Calculated properties

Compound & Space group & Case & expt. & Method & Remark & Result \\
\hline
ZnS & P3m1 & - & ZnS (β (cubic)): band gap = 3.6 eV (direct) & revPBE & - & calculated VBM–CBM gap 2.25 eV \\
Sc$_3$Y$_2$N$_5$ & C2/m & ε_[100] = -0.8%, uniaxial & - & MACE-MPA-0 (machine-learned potential) & - & V/N 12.8 Å³/atom \\
GeTiO$_4$ & P312 & (0001)-plane biaxial strain: -1% & - & r²SCAN & doubtful & harmonic mean of the directional hole effective masses 2.562 m_0 \\
cubic BZO & - & +2.25% shear, axes [001] and [110] & - & PBE & - & avg. NN distance r$_{NN}$ 2.282 Å; shortest Zr nearest-neighbour distance 2.112 Å; maximum distance from Zr to its first-shell neighbors 2.112 Å \\
Ti$_2$SiGe & Pmmm & - & - & LDA & - & V/N 14.5 Å³/atom \\
In$_2$Sc$_3$N$_5$ & R$\bar{3}$m & - & - & MACE-MPA-0 (machine-learned potential) & - & K$_0$ 175 GPa \\
layered hexagonal AlN & P63/mmc & - & AlN (P63mc): volume = 10.43 Å³/atom (diffraction) & WC & - & V/N 9.9 Å³/atom \\
WMoS4 & P-6m2 & +3% biaxial strain in the (0001) plane, other dimensions held & - & PBE+D3(BJ) & - & avg. NN distance r$_{NN}$ 2.426 Å; shortest Mo nearest-neighbour distance 2.423 Å; maximum distance from Mo to its first-shell neighbors 2.423 Å \\
La2IrFeO6 & P21/c & - & - & PBE+U & - & calculated k-mesh bandgap (can be wider than the actual bandgap, values under 0.1 eV given as 0) 0.90 eV \\
chalcopyrite magnesium silicon nitride & - & ε_[001] = -0.8%, uniaxial & - & PET-OMAD-S (machine-learned potential) & - & V/N 10.6 Å³/atom \\
ZnSn$_2$CdO$_4$ & I4mm & - & - & PBE+D3 & doubtful & electron effective mass 0.56 m_0 \\
NbZrN$_2$ & P4/mmm & - & - & LDA & - & DOS at E$_F$ 0.412 states/eV per atom; average Fermi velocity 9.064 10⁵ m/s; E − E(P3m1) -489.4 meV atom⁻¹ \\
AlTlZnO$_4$ & R3m & - & - & PW91 & - & electron effective mass 0.20 m_0 \\
Ge$_5$Si$_9$ & R3m & (10$\bar{1}$0)-plane biaxial strain: -1% & - & PBEsol & - & V/N 20.6 Å³/atom \\
NiIrSr$_2$O$_6$ & I4/m & at a pressure of 16 GPa & - & r2SCAN+rVV10 & doubtful: the run may have ended in a false, metastable or unconverged electronic or spin state & net spin moment 0.00 μ_B/atom \\
HfTiO$_4$ (hafnium titanate) & I$\bar{4}$m2 & (100) in-plane biaxial strain of -3%, no out-of-plane cell relaxation & - & PBE & - & ΔE vs. the undeformed cell 32.46 meV atom⁻¹; avg. in-plane stress (+ = tension) -14.11 GPa \\
PbSi$_2$C$_3$ & P3m1 & - & - & PET-OMat-S (machine-learned potential) & without LO-TO splitting & top zone-centre optical mode 849 1/cm \\
Ge$_2$Bi$_4$Se$_3$Te$_5$ & R3m & - & - & r2SCAN+rVV10 & - & V/N 29.2 Å³/atom \\
FeTiLa$_2$O$_6$ & R$\bar{3}$ & (0001)-plane biaxial strain: +1% & - & SevenNet-l3i5 (machine-learned potential) & - & V/N 12.8 Å³/atom \\
TaCu$_3$Se$_2$S$_2$ & Cmm2 & (001) in-plane biaxial strain of +2%, no out-of-plane cell relaxation & - & PET-MAD-S 1.6 (machine-learned potential) & - & ΔE vs. the undeformed cell 5.139 meV atom⁻¹; avg. in-plane stress (+ = tension) 1.818 GPa \\
PbSnO3 & Cmcm & - & PbSnO3 (Fd-3m): band gap = 2.8 eV (powder, UV-vis diffuse reflectance) & HSE06 & - & calculated E$_g$ (direct) 3.147 eV \\
SnSi$_5$Ge$_6$ & Cm & uniaxial strain ∥ [010]: +1%, transverse dimensions constant & - & PBEsol & - & electron effective mass 0.28 m_0 \\
PdLi$_2$O$_2$ & Immm & ε_[010] = -2.25%, uniaxial & unstrained PdLi2O2 (Immm): volume = 10.41 Å³/atom (diffraction) & PBEsol & - & V/N 10.1 Å³/atom \\
LuAlO3 & C2/m & - & - & r2SCAN+rVV10 & doubtful: it includes the strain energy of another functional's geometry & formation energy -3.61 eV atom⁻¹ \\